Calculated properties

At the r2SCAN level, MgZnAl4O8 (space group F-43m) shows a mean electron mass of 0.38 m_e. At the PBE level, alumina (space group R3m) (-0.75% uniaxial deformation along [11-20]) shows a volume of 9.3 Å³/atom. In the lab, unstrained Al2O3 (R-3c) shows a volume of 8.50 Å³/atom (diffraction). According to PBEsol, Y2NiTiO6 (space group P4/mmm) (remark: not the ground state) has a net moment of 0.05 μB/atom. At the PBE+U level, La2Cr2O7 (space group Cc) shows a volume of 12.8 Å³/atom. According to PBE, NaCrSe2 (space group C2/m) (pressurized to 2 GPa) (remark: not the ground state) has a calculated band gap of 0.66 eV. At the PBE level, CoPd (space group R-3m) shows a density of states within about 0.2 eV of the Fermi level of 1.178 states/eV per atom, a mean Fermi velocity of 3.360 10⁵ m/s, a spin polarisation near the Fermi level of -76.05 % and a largest spin moment on one atom of 1.933 μB. When CoPd (phase not stated) is measured, the ordered moment is 1.97 μB (for Co, neutron diffraction). According to rVV10, GeSb2S4 (space group R-3m) has a calculated band gap of 0.00 eV. At the MACE-MPA-0 (machine-learned potential) level, zirconium oxysulfide (space group P-4m2) shows a lowest optical phonon at the zone centre (negative if imaginary) of 64.76 cm⁻¹. At the r2SCAN+rVV10 level, Pb3SrNb2O9 (space group P-3m1) (remark: doubtful) shows a hole mass (harmonic mean over directions) of 0.639 m_e. According to SevenNet-0 (machine-learned potential), InGaAl4N6 (space group P3m1) (remark: without LO-TO splitting) has a top optical phonon of 777 cm-1. According to Stillinger-Weber (force field), hexagonal gallium nitride (under biaxial strain of +1% in the (0001) plane) has an energy relative to the unstrained cell of 2.927 meV/atom and a mean in-plane stress, positive in tension of 4.043 GPa. According to SevenNet-0 (machine-learned potential), K2PbCuI6 (space group Fm-3m) has an energy of formation of -0.89 eV/atom. According to LDA, In4TeSeS2 (space group Pm) has a mean electron mass of 0.24 m_e. At the GW (G0W0@PBEsol) level, MgZn3O4 (space group P3m1) (+1.6% biaxial (0001) strain at constant perpendicular cell length) shows a calculated band gap of 2.44 eV. Measurements on MgZn3O4 (alloy, P63mc) find a band gap of 3.83 eV (film, optical absorption). According to revPBE, GaAlP2 (space group P3m1) (remark: without LO-TO splitting) has a top optical phonon of 419 cm-1. At the PBE level, Hf4CNS2 (space group P312) shows a density of 11.39 g/cm³, a mean distance to the nearest neighbour of 2.366 Å, a lattice constant a of 5.819 Å and a lattice constant c of 11.99 Å. At the PBE level, ScGaN2 (space group R-3m) (+1% biaxial (0001) strain at constant perpendicular cell length) shows a mean distance to the nearest neighbour of 2.204 Å, a shortest distance from Sc to its first shell of neighbours of 2.239 Å and a longest distance from Sc to its first shell of neighbours of 2.239 Å. According to LAK, tricobalt tetrasulfide (space group Fd-3m) (under biaxial strain of +1.5% in the (001) plane) has a calculated band gap of 0.00 eV. According to PET-OMAD-S (machine-learned potential), bismuth antimonide (space group Pm-3m) has a volume of 28.0 Å³/atom. According to MACE-MPA-0 (machine-learned potential), ScAlAs2 (space group Pnma) (remark: without LO-TO splitting) has a top optical phonon of 285 cm-1. At the PBEsol level, Mg2LaTe3F (space group P-6m2) (under biaxial strain of +2.4% in the (0001) plane) shows an energy relative to the unstrained cell of 11.03 meV/atom and a mean in-plane stress, positive in tension of 2.915 GPa. At the r2SCAN level, orthorhombic lead fluoride shows a calculated band gap of 4.87 eV. In the lab, PbF2 (phase not stated) shows a band gap of 5.8 eV (300 K). According to PBE, Na2NiTiO4 (space group P2/m) (under biaxial strain of +1.5% in the (100) plane) has a longest distance from Ti to its first shell of neighbours of 2.045 Å and a strain normal to the (100) plane of -1.096 %. At the PBE level, scandium aluminate (space group R32) shows a lowest optical phonon at the zone centre (negative if imaginary) of 199.3 cm⁻¹.